[PBEsol] Al3CuRuCo (I4/mmm): energy of formation = -0.52 eV/atom
[DD-r²SCANH] M'-TaYO4, Bi dopant on a Ta site, 1 in 4: theoretical widest gap near the Fermi level = 4.972 eV, theoretical gap between filled and empty levels = 4.972 eV; vs experimental value: TaYO4 (P2/c): optical gap 5.1 eV (at an unstated temperature, from absorption and luminescence, on a powder)
[HSE06] WV6O12 (R-3), (10-11) slab, 11.2 Å film: net moment = 0.63 μB/atom
[r2SCAN] In2Zn2Mg2Sr (R-3m), (11-20) slab, 6.9 Å film: theoretical band gap = 0.00 eV